First-principles data

TPSS run on Bi2Sb2S3Te3 in P2/m (remark: doubtful: the gap is so narrow that the bands may be crossed or inverted) finished: computed band gap = 0.1 eV
mBEEF run on AgCu2Sb4 (silver copper antimonide) in R-3m finished: computed band gap = 0.0 eV
LDA run on BeAg2SnSe4 (beryllium silver tin selenide) in I-42m, biaxially strained by +1% in the (001) plane finished: computed band gap = 0.0 eV
PBEsol run on Cd3MgZn2Se5Te in Cm, [100], [010] shear strain component = +1.5% finished: computed band gap = 0.8 eV
r²SCAN0 run on C10H12N2 in Cc, at a pressure of 1 GPa finished: computed band gap = 4.7 eV
MS0 run on Si in Ia-3, +3.6% uniaxial strain along [001], other dimensions held finished: computed band gap = 0.0 eV; vs lab value: unstrained Si (Ia-3): band gap = 0.03 eV (far-infrared transmission)
SCAN run on TiVO4 (titanium vanadium oxide) in I-4m2 finished: computed band gap = 0.0 eV
OFR2 run on Au-Pd-Sn compound Au2Pd4Sn3 in P-1 finished: computed band gap = 0.0 eV
HSE06+D3(BJ) run on Sr3In2O4Te2 in R-3m finished: computed band gap = 0.0 eV
revTPSS run on Ti in Fd-3m finished: computed band gap = 0.0 eV; vs lab value: Ti (hexagonal): band gap = 0 eV (a metal, no gap)
HSE06+D3 run on C6H16O4P2 in P-1, at a pressure of 4 GPa finished: computed band gap = 4.5 eV
mBEEF run on NiZnC4N4 in P42/mcm, at 9 GPa finished: computed band gap = 3.0 eV
HSE06+D3 run on C4Cl6Ge2O4Ru in P21/c, at a pressure of 4 GPa finished: computed band gap = 4.3 eV
r2SCAN run on Li2Ba2BiSb (lithium barium bismuth antimonide) in Imma finished: computed band gap = 0.6 eV
MS1 run on stannite Cu2ZnGeSe4 in I-42m, +1.5% biaxial strain in the (110) plane finished: computed band gap = 0.0 eV; vs lab value: unstrained Cu2ZnGeSe4 (phase not stated): band gap = 1.6 eV (direct)
HSE06 run on Sr2CaGa2As4 (strontium calcium gallium arsenide) in C2/m, keeping the Sr2CaIn2As4 lattice finished: computed band gap = 0.4 eV